Simulation summary

| formula | symmetry | system | theory | volume [Å³ per atom] | experimental value |
|---|---|---|---|---|---|
| ordered Cd0.5Hg0.5S | P-4m2 | - | DFT-PBEsol | 25.2 | - |
| B1 scandium monoselenide | - | - | DFT-PBE | 20.6 | volume 20.09 Å³/atom (diffraction) |
| rock salt strontium monosulfide | Fm-3m | - | DFT (LDA) | 25.9 | volume 27.27 Å³/atom (diffraction) |
| hcp rhenium | P63/mmc | +2.4% biaxial strain parallel to (0001) | DFT-PBE | 15.4 | unstrained Re (P63/mmc): volume 14.71 Å³/atom (diffraction) |
| fcc titanium | - | pressure: 4 GPa | DFT-PBE | 16.8 | Ti (P63/mmc) at ambient pressure: volume 17.66 Å³/atom (diffraction) |
| rock salt barium monotelluride | - | +0.75% uniaxial deformation along [110] | DFT (LDA) | 40.7 | unstrained BaTe (Fm-3m): volume 42.62 Å³/atom (diffraction) |
| TiRu3Nb2 intermetallic | P-3m1 | - | MACE-MPA-0 (machine-learned potential) | 15.6 | - |
| dilanthanum trisulfide | P-3m1 | - | DFT-PBEsol | 25.6 | La2S3 (Pnma): volume 25.78 Å³/atom (diffraction) |
| zinc-blende GaAs | F-43m | -4.5% biaxial strain in the (111) plane | PET-OMat-S (machine-learned potential) | 22.2 | unstrained GaAs (F-43m): volume 22.59 Å³/atom (diffraction) |
| delta-AuSn | P63/mmc | - | DFT (r2SCAN) | 23.0 | volume 22.35 Å³/atom (diffraction) |
| TaGa3 | I4/mmm | - | DFT (r2SCAN) | 15.6 | volume 16.05 Å³/atom (diffraction) |
| cadmium metaarsenate | P-31m | - | DFT (LDA) | 10.9 | volume 10.91 Å³/atom (293 K, diffraction) |
| rock salt burnt lime | Fm-3m | -0.8% uniaxial deformation along [111] | DFT-PBE | 14.1 | unstrained CaO (Fm-3m): volume 13.92 Å³/atom (298 K, diffraction) |
| fluorite CdF2 | Fm-3m | - | PET-MAD-S 1.6 (machine-learned potential) | 13.0 | volume 13.03 Å³/atom (diffraction) |
| F3Mg3N | Pm-3m | - | DFT-PBE | 11.3 | volume 10.71 Å³/atom (diffraction) |
| 2H-zinc monosulfide | - | - | vdW-DF-cx | 19.5 | volume 19.81 Å³/atom (diffraction) |